Within PBEsol, HfNbVMoO6 (space group R3) (remark: doubtful) is found to have a density of electronic states g(E) within roughly 0.4 eV on either side of the Fermi level of 0.428 states/eV per atom, a spin polarization near EF of 58.44 % and a max. atomic spin moment ms of 1.943 μ_B.
As measured, undoped SnSe (orthorhombic GeS type, Pnma) has a band gap of 0.9 eV. A Bi-on-Sn substitution in orthorhombic stannous selenide (space group Pnma) (substitution level 1/16) was studied in HSE06, where its calculated maximum gap around the Fermi energy equals 0.748 eV and its calculated gap between the highest occupied and lowest unoccupied levels equals 0.000 eV.
Within r2SCAN, Ta (space group Im-3m) is found to have a density of electronic states g(E) within roughly 0.4 eV on either side of the Fermi level of 1.263 states/eV per atom.
Hf2NbWC4(010) surface (space group C2/m) (4.7 Å thick) was studied in MACE-MPA-0 (machine-learned potential), where its E_surf equals 2.78 J/m².